Computed values

Within r2SCAN, corrected for spin-orbit coupling, ReB4 (P63/mmc) is found to have a ΔEf of -0.2 eV atom⁻¹.
CuMnO2 (C2/m) was studied in hybrid DFT (HSE06), where its ΔEf equals -1.4 eV atom⁻¹.
η-AuSn4 (Ccce) was studied in vdW-DF2, where its V/N equals 30 Å³/atom. In the lab, AuSn4 (Aea2) shows a volume of 24.84 Å³/atom (diffraction).
nickelphosphide (trinickel phosphide) was studied in DFT-PBE, where its K0 equals 202 GPa. When Ni3P (I-4) is measured, the bulk modulus is 195 GPa (295 K, synchrotron XRD in a diamond anvil cell with neon).
Within OFR2, Fe2CoGa (F-43m) is found to have a V/N of 11 Å³/atom. Experimentally, Fe2CoGa (Fm-3m) has a volume of 11.99 Å³/atom (diffraction).
A15 V3Ge (Pm-3n) was studied in optB88-vdW, where its lattice constant a equals 4.751 Å. Experimentally, it has a = 4.769 Å (beta-W type (A15), X-ray diffraction).
Within PBE+D3, pyrite-type platinum diarsenide is found to have a modulus of elasticity in shear (isotropic) of 90.4 GPa, a polycrystalline Young's modulus E of 226 GPa, an aggregate Poisson's ratio of 0.251, an elastic stiffness c11 of 319 GPa, an elastic stiffness c12 of 67.7 GPa and an elastic stiffness c13 of 67.7 GPa.
KF (potassium fluoride) (Fm-3m) was studied in PET-OMat, harmonic, on a structure that the potential relaxed and DFT didn't (remark: without LO-TO splitting), where its highest Γ-point phonon frequency equals 169 cm^-1. When KF (Fm-3m) is measured, the highest zone-centre phonon is 185.8 cm⁻¹.